Calculated properties

Nd2CuO4 (Cmce, No. 64) | r2SCAN meta-GGA (remark: without LO-TO splitting) | top zone-centre optical mode 689 cm⁻¹ [experiment: Nd2CuO4 (tetragonal T' structure, I4/mmm): highest zone-centre phonon 511 cm⁻¹ (single crystal, infrared reflectivity)]
Sr3Si2B6O16 (P-1, No. 2), at 300 K | r2SCAN meta-GGA | median heat-carrier speed in the most thermally conductive direction 2.8 km/s | τ_median of heat carriers along the axis of largest κ 9.0 ps
orthorhombic CuS (Cmcm, No. 63) | r2SCAN meta-GGA | square root of the per-axis mean-square displacement (MSD) of Cu at 298 K 0.141 Å | square root of the per-axis mean-square displacement (MSD) of S at 298 K 0.107 Å
SrMnTeO6 (P312, No. 149) | r2SCAN+U | root mean square atomic displacement (Sr, ∥ c, 298 K) 0.075 Å | rms vibrational amplitude of strontium in a direction perpendicular to c at 298 K 0.091 Å | root mean square atomic displacement (Mn, ∥ c, 298 K) 0.078 Å | rms vibrational amplitude of manganese in a direction perpendicular to c at 298 K 0.060 Å | root mean square atomic displacement (Te, ∥ c, 298 K) 0.073 Å | rms vibrational amplitude of tellurium in a direction perpendicular to c at 298 K 0.058 Å
Eu2(CN2)Cl2 (C2/m, No. 12) | r2SCAN meta-GGA | RMS atomic displacement (Eu, a axis, 298 K) 0.106 Å | rms displacement of Eu along the b axis at 298 K 0.101 Å | root mean square atomic displacement (Eu, ∥ c, 298 K) 0.109 Å | RMS atomic displacement (C, a axis, 298 K) 0.095 Å | rms displacement of C along the b axis at 298 K 0.099 Å | root mean square atomic displacement (C, ∥ c, 298 K) 0.108 Å
SrMg2BiSb (P3m1) | r2SCAN+rVV10 and r2SCAN | maximum TSM electromechanical coupling k² 0.0 % | highest e31,f under substrate clamping 0.01 C/m² | maximum piezoelectric energy-harvesting figure of merit (FOM) 0 GPa
Sr4Al6O12S (I-43m, No. 217), at 300 K | r2SCAN meta-GGA | phonon frequency below which 50% of the heat is carried 91 cm⁻¹ | phonon frequency below which 90% of the heat is carried 463 cm⁻¹
ordered CuGaTe1.5S0.5 (C2, No. 5), electron transport | r2SCAN+SOC (remark: The undoped crystal's own electrons and holes change the coefficient by 10 μV/K or more up to 10¹⁸ per cm³ at 900 K, and the second set's often at heavier doping and lower temperature too. Those values hang on the gap, and on giving electrons and holes the same relaxation time. r2SCAN usually makes a gap too narrow. HSE06 gives these bands a gap of 1.36 eV) | highest power factor normalised by the relaxation time at 300 K with a Seebeck coefficient of magnitude no less than 100 microvolts per K 4.6 ×10¹⁰ W/(m K² s) | highest power factor normalised by the relaxation time at 600 K with a Seebeck coefficient of magnitude no less than 100 microvolts per K 18 ×10¹⁰ W/(m K² s) | highest power factor normalised by the relaxation time at 900 K with a Seebeck coefficient of magnitude no less than 100 microvolts per K 44 ×10¹⁰ W/(m K² s)
Rh2CoSn (I4/mmm, No. 139) | r2SCAN meta-GGA | root mean square atomic displacement (Rh, ∥ c, 298 K) 0.079 Å | rms vibrational amplitude of rhodium in a direction perpendicular to c at 298 K 0.069 Å | root mean square atomic displacement (Co, ∥ c, 298 K) 0.076 Å | rms vibrational amplitude of cobalt in a direction perpendicular to c at 298 K 0.074 Å | root mean square atomic displacement (Sn, ∥ c, 298 K) 0.070 Å | rms vibrational amplitude of tin in a direction perpendicular to c at 298 K 0.070 Å
V3AsTe3 (P63/m, No. 176), at 600 K | r2SCAN meta-GGA | size of cubic forces relative to harmonic forces in per cent for classical thermal motion 25 | 100 × τ_4ph⁻¹/τ_total⁻¹ for heat-carrying modes 6 | coherences' conductivity κC as a percentage of total lattice thermal conductivity 7
RhSeF (C2/m) | r2SCAN+rVV10 (remark: without LO-TO splitting) | top zone-centre optical mode 330 cm⁻¹
VGaAl2 (I4/mmm) | r2SCAN meta-GGA | plasma frequency ωp 1.6 eV | root mean square electron velocity on the Fermi surface 0.35 ×10⁶ m/s | ω_log 28 meV | coupling-weighted RMS phonon energy 33 meV | λ⟨ω²⟩ 43 meV² | phonon energy ħω where cumulative λ(ω) reaches λ/2 34 meV
Sr4PdTi3O12 (P-1, No. 2) | r2SCAN+SOC (remark: The undoped crystal's own electrons and holes change the coefficient by 10 μV/K or more up to 10¹⁹ per cm³ at 900 K, and the second set's often at heavier doping and lower temperature too. Those values hang on the gap, and on giving electrons and holes the same relaxation time. r2SCAN usually makes a gap too narrow. HSE06 gives these bands a gap of 2.25 eV) | undoped Seebeck coefficient at 600 K in the density-of-states scattering model -968 uV/K | undoped Seebeck coefficient at 900 K in the density-of-states scattering model -636 uV/K
Se2O5 (P21/c, No. 14) | r2SCAN+rVV10 | maximum phonon frequency 1030 cm⁻¹ | highest LO phonon frequency at Γ 1030 cm⁻¹ | average phonon frequency 379 cm⁻¹ | first-moment Debye temperature 727 K | largest frequency gap in the phonon band structure 137 cm⁻¹ | ZPE 70.4 meV/atom
Cu2In2SiS6 (Cc, No. 9) | r2SCAN meta-GGA | RMS atomic displacement (Si, a axis, 298 K) 0.086 Å | rms displacement of Si along the b axis at 298 K 0.089 Å | root mean square atomic displacement (Si, ∥ c, 298 K) 0.086 Å | RMS atomic displacement (S, a axis, 298 K) 0.104 Å | rms displacement of S along the b axis at 298 K 0.107 Å | root mean square atomic displacement (S, ∥ c, 298 K) 0.106 Å
K2NaBP2 (C2/m), electrons | r2SCAN+SOC | Seebeck coefficient α for a doping density of 1e+18/cm³ at 600 K -696 uV/K | Seebeck coefficient α for a doping density of 1e+19/cm³ at 600 K -498 uV/K | Seebeck coefficient α for a doping density of 1e+20/cm³ at 600 K -302 uV/K | Seebeck coefficient α for a doping density of 1e+21/cm³ at 600 K -120 uV/K